Calculated properties

Q: What does PBEsol give for NaLiGeF6 in P312?
A: The elastic stiffness constant C33 is 43.34 GPa, the elastic stiffness constant C44 is 16.88 GPa, the Poisson's ratio ν_H in the Hill approximation is 0.266, the longitudinal acoustic velocity (polycrystalline average) is 4.241 km s⁻¹, the transverse sound velocity v_t of the polycrystalline aggregate is 2.395 km s⁻¹ and the elastic-constant Debye temperature T_D is 344.6 K.

Q: What does r²SCAN+SOC give for Na2Rh in Fm-3m (under 2 GPa)?
A: The DOS within ~0.2 eV of E_F is 1.629 states/eV per atom, the maximum atom-resolved spin moment is 0.606 Bohr magnetons and the maximum on-site orbital magnetic moment (absolute value) is 0.255 Bohr magnetons.

Q: What does HSE03 give for ordered W0.25Mo0.75 in Immm (at the lattice parameters of TiMo3)?
A: The wavenumber of the lowest-lying optical phonon at the Brillouin zone centre (negative if imaginary) is 134.0 1/cm.

Q: What does PBEsol give for Pt2PdSn in P4/mmm?
A: The calculated E_gap is 0.0 eV.

Task: estimate the HSE06 result for ordered In0.4Al0.6N in R-3m.
Answer: calculated E_gap 3.6 eV

Q: What does PBEsol+U give for Ca3VO4 in Cmmm (remark: not the ground state)?
A: The maximum atom-resolved spin moment is 2.626 Bohr magnetons.

Task: estimate the PBEsol result for Ca2AuN in R-3m (remark: doubtful).
Answer: effective mass of electrons 0.13 m_0

Task: estimate the PET-OMat-S (machine-learned potential) result for Sc2Se3 in Immm (-0.5% [010] uniaxial strain).
Answer: wavenumber of the lowest-lying optical phonon at the Brillouin zone centre (negative if imaginary) 55.50 1/cm

Q: What does rVV10 give for Hf2ZrSe2Te4 in P3m1?
A: The wavenumber of the lowest-lying optical phonon at the Brillouin zone centre (negative if imaginary) is 17.35 1/cm.

Q: What does r2SCAN give for SiSSe in I2_12_12_1?
A: The bulk modulus is 27 GPa.

Task: estimate the HSE06 result for kotulskite (PdTe) (-1.5% [0001] uniaxial strain).
Answer: average volume per atom 21 Å³ per atom
In the lab, unstrained PdTe (P63/mmc) shows a volume of 21.17 Å³/atom (diffraction).

Q: What does SOGGA11 give for CdBiO2I in I4mm?
A: The ΔE_f is -0.6 eV/atom.